First-principles data

* orthorhombic SrCa2AsN in Pnma, No. 62, start: r²SCAN: G₀W₀@r²SCAN least direct gap by G0W0 from r2SCAN 1.72 eV, excess of the least direct gap over the band gap by G0W0 from r2SCAN 0.00 eV
* orthorhombic rubidium indium gallium hydride Rb2InGaH4 in Pmma, No. 51, start: r²SCAN: G₀W₀@r²SCAN least direct gap by G0W0 from r2SCAN 1.59 eV, excess of the least direct gap over the band gap by G0W0 from r2SCAN 0.00 eV
* wolframite-type GaNbO4: G₀W₀@r²SCAN least direct gap by G0W0 from r2SCAN 4.95 eV, excess of the least direct gap over the band gap by G0W0 from r2SCAN 0.03 eV
* orthorhombic GeS, start: r²SCAN: G₀W₀@r²SCAN least direct gap by G0W0 from r2SCAN 1.59 eV, excess of the least direct gap over the band gap by G0W0 from r2SCAN 0.54 eV; vs experiment: smallest direct gap = 1.7 eV (single crystal, 20 K, photoreflectance)
* cubic Ge(SeO3)2 in Pa-3, No. 205: G₀W₀@r²SCAN least direct gap by G0W0 from r2SCAN 5.99 eV, excess of the least direct gap over the band gap by G0W0 from r2SCAN 0.03 eV; vs experiment: Ge(SeO3)2 (P21/c): band gap = 5.27 eV (powder, optical diffuse reflectance)
* hexagonal yttrium hydride YH3 in P63, No. 173: G₀W₀@r²SCAN least direct gap by G0W0 from r2SCAN 1.31 eV, excess of the least direct gap over the band gap by G0W0 from r2SCAN 0.00 eV; vs experiment: YH3 (P-3c1): band gap = 2.45 eV
* hexagonal potassium zinc phosphide KZnP in P63/mmc, No. 194, start: r²SCAN: G₀W₀@r²SCAN least direct gap by G0W0 from r2SCAN 1.94 eV, excess of the least direct gap over the band gap by G0W0 from r2SCAN 0.00 eV
* trigonal lutetium hafnium niobium oxide LuHfNbO6 in P312, No. 149: G₀W₀@r²SCAN least direct gap by G0W0 from r2SCAN 5.61 eV, excess of the least direct gap over the band gap by G0W0 from r2SCAN 0.11 eV